Simulation summary

LDA predicts that Ge<sub>9</sub>Si<sub>5</sub> (R3m, #160) has a computed band gap E<sub>g</sub> of 0.37 eV.
revTPSS gives SrSc3Zn2 (P4/mmm) a computed band gap E<sub>g</sub> of 0.00 eV.
PET-OMat-S+D3(BJ) (machine-learned potential) gives MgCdZn<sub>4</sub>O<sub>6</sub> (Pmm2, #25) a volume of 12.8 Å^3/atom.
r²SCAN gives GaAl<sub>2</sub>BN<sub>4</sub> (I-42m, #121) (under an applied pressure of 6 GPa) a volumetric strain of -2.358 %.
HSE predicts that BaMgZn<sub>2</sub> (Fm-3m, #225) (remark: doubtful: it includes the strain energy of another functional's geometry) has an E<sub>f</sub> of -0.07 eV/atom.
r²SCAN+rVV10 gives Cd4Zn3S5Te2 (R3m) (-1% biaxial strain in the (0001) plane) a volume of 24.6 Å^3/atom.
N12 gives P-Ti<sub>3</sub>AlC an E<sub>f</sub> of -0.63 eV/atom.
PET-MAD-S 1.6 (machine-learned potential) gives Sc4AuCu3 (P4/mmm) a wavenumber of the lowest-lying optical phonon at the Brillouin zone centre (negative if imaginary) of 28.78 cm-1.
r²SCAN+D3(BJ) predicts that ZnN<sub>6</sub> (P2<sub>1</sub>/c, #14) (uniaxial strain ∥ [010]: -0.75%) has an a of 3.445 Å, a unit-cell edge length b of 15.98 Å, a cell parameter along the c axis of 7.350 Å, a ρ of 2.638 g/cc, an average nearest-neighbor distance ⟨d<sub>NN</sub>⟩ of 1.278 Å and a min. Zn–1NN distance of 1.976 Å. When ZnN6 (P21/c) is measured, a = 3.459, b = 16.261 Å (experimental cell quoted from ICSD 430428, on the paper's own axes).
r²SCAN gives CaMg<sub>5</sub>Se<sub>6</sub> (Cm, #8) an average electron effective mass of 0.23 mₑ.
HSE predicts that VWIr<sub>2</sub> (Cmmm, #65) has an electronic DOS in a window of about ±0.2 eV centered on the Fermi energy of 0.547 states/eV per atom, a mean Fermi velocity ⟨v<sub>F</sub>⟩ of 6.208 10⁵ m/s, a Hill shear modulus of 181.1 GPa, a Young's modulus (Voigt–Reuss–Hill average) of 462.0 GPa, a Poisson's ratio (Hill) of 0.276 and a polycrystalline longitudinal sound velocity of 5.674 km/s.
r²SCAN predicts that ZrAuCd<sub>2</sub> (P4/mmm, #123) (in the ZrAuIn<sub>2</sub> lattice) has an electronic DOS in a window of about ±0.2 eV centered on the Fermi energy of 0.914 states/eV per atom and a mean Fermi velocity ⟨v<sub>F</sub>⟩ of 4.223 10⁵ m/s.
HSE predicts that WAlO<sub>4</sub> (C2/m, #12) (biaxially strained by +2% in the (001) plane, cell otherwise fixed) (remark: without LO-TO splitting) has a highest phonon wavenumber at q = 0 (without LO–TO splitting) of 864 cm-1.
MS0 gives Mo<sub>2</sub>B<sub>3</sub> (Imm2, #44) an E<sub>f</sub> of -0.26 eV/atom.
B3LYP predicts that InAlSe3 (R3c) (on the lattice of InAlS3) has a computed band gap E<sub>g</sub> of 2.60 eV.
HSE gives double perovskite NaLa<sub>2</sub>TaO<sub>6</sub> (under biaxial strain of -1.6% in the (010) plane) a computed E<sub>g</sub>^dir of 5.854 eV, a ΔE vs. the undeformed cell of 3.786 meV/atom and an average in-plane stress (σ<sub>xx</sub> + σ<sub>yy</sub>)/2 (tensile > 0) of -2.801 GPa.
r²SCAN predicts that wurtzite CdSe (P63mc) (+0.75% uniaxial strain along [11-20]) has an a of 4.336 Å, a cell parameter along the c axis of 7.065 Å, a ρ of 5.494 g/cc, an average nearest-neighbor distance ⟨d<sub>NN</sub>⟩ of 2.656 Å, a min. Se–1NN distance of 2.656 Å and a longest center-to-vertex distance in the Se coordination polyhedron of 2.662 Å. As measured, unstrained CdSe (P63mc) has a density of 5.74 g/cm³ (300 K). As measured, unstrained CdSe (wurtzite, P63mc) has a = 4.3, c = 7.002 Å.
HSE predicts that Rh3AgGa2 (P2/m) has a volume of 14.2 Å^3/atom.
B3LYP gives hexagonal CsKPdGe2 (P-6m2, No. 187) ((10-10) biaxial strain, ε = -1%) a ΔE vs. the undeformed cell of 1.995 meV/atom and an average in-plane stress (σ<sub>xx</sub> + σ<sub>yy</sub>)/2 (tensile > 0) of -0.713 GPa.
rev-vdW-DF2 predicts that SrMg<sub>2</sub>Sn<sub>2</sub> (I4/mmm, #139) (+2.4% strain along the [110] axis, no transverse cell relaxation) has an electronic DOS in a window of about ±0.2 eV centered on the Fermi energy of 0.371 states/eV per atom, a ΔE vs. the undeformed cell of 2.659 meV/atom and a uniaxial normal stress (compression negative) of 1.315 GPa.
GGA-PBEsol predicts that chalcopyrite cadmium germanium phosphide (I-42d, #122) (under biaxial strain of -0.5% in the (001) plane) has a volume of 22.0 Å^3/atom. Measurements on unstrained CdGeP2 (I-42d) find a volume of 22.15 Å³/atom (diffraction).
GGA-PBEsol predicts that VCo<sub>3</sub>Al<sub>2</sub> (P4/mmm, #123) has an E<sub>f</sub> of -0.45 eV/atom.
HSE predicts that Al2PSb (R3m) (+0.75% uniaxial strain along [0001]) has an average strain perpendicular to the loading direction of -0.159 %.
GGA-PBEsol predicts that Ti2Pt2SnSi (P-4m2) has a S-wave velocity of the polycrystalline material of 2.635 km/s and a Debye characteristic temperature from elastic data of 335.3 K.
GGA-PBEsol predicts that ordered Al<sub>0.8</sub>Ga<sub>0.2</sub>N (Immm, #71) (under biaxial strain of -1.2% in the (001) plane) has a ΔE vs. the undeformed cell of 5.095 meV/atom and an average in-plane stress (σ<sub>xx</sub> + σ<sub>yy</sub>)/2 (tensile > 0) of -8.154 GPa.
r²SCAN gives CaZnSn (P6<sub>3</sub>/mmc, #194) (in the BaZnSn lattice) an average nearest-neighbor distance ⟨d<sub>NN</sub>⟩ of 3.033 Å and an average Ca-site bond length (12 nearest neighbors) of 3.683 Å.
vdW-DF3-opt1 gives Kr (krypton) (P6<sub>3</sub>/mmc, #194) (under an applied pressure of 2 GPa) a wavenumber of the lowest-lying optical phonon at the Brillouin zone centre (negative if imaginary) of 43.57 cm-1.
r²SCAN predicts that MgIn<sub>2</sub>P<sub>2</sub> (P6<sub>3</sub>/mmc, #194) has a volume of 22.8 Å^3/atom.
LDA gives SO<sub>2</sub> (sulfur dioxide) (Aea2, #41) a computed band gap E<sub>g</sub> of 1.51 eV.
r²SCAN predicts that L12 VRh<sub>3</sub> has an e-ph coupling constant of 0.289 and an average distance an electron travels between collisions at 300 K of 10.22 nm.
HSE predicts that BaIrRh (Imma) has a bulk modulus B<sub>0</sub> of 124 GPa.
HSE gives LaYSiSe (R3m) (remark: doubtful: it includes the strain energy of another functional's geometry) an E<sub>f</sub> of -1.50 eV/atom.